DFT results

Task: estimate the PET-OMAD-S (machine-learned potential) result for rhombohedral rubidium gold antimonide (Rb<sub>3</sub>Au<sub>3</sub>Sb<sub>2</sub>) [R-3m].
Answer: average volume per atom 31.9 Å³ per atom
Experimentally, it has a volume of 32.49 Å³/atom (diffraction).

Q: What does DFT-PBEsol give for Mn5O8 [C2/m]?
A: The average volume per atom is 10.0 Å³ per atom.
Experiment gives Mn5O8 (C2/m) a volume of 10.42 Å³/atom (diffraction).

Task: estimate the DFT-PBE result for orthorhombic yttrium nickel germanide (YNiGe<sub>3</sub>) [Cmmm].
Answer: average volume per atom 18.2 Å³ per atom

Q: What does DFT-PBEsol give for rhombohedral HfZrCN [R3m] (-2.25% biaxial strain in the (0001) plane)?
A: The average volume per atom is 11.7 Å³ per atom.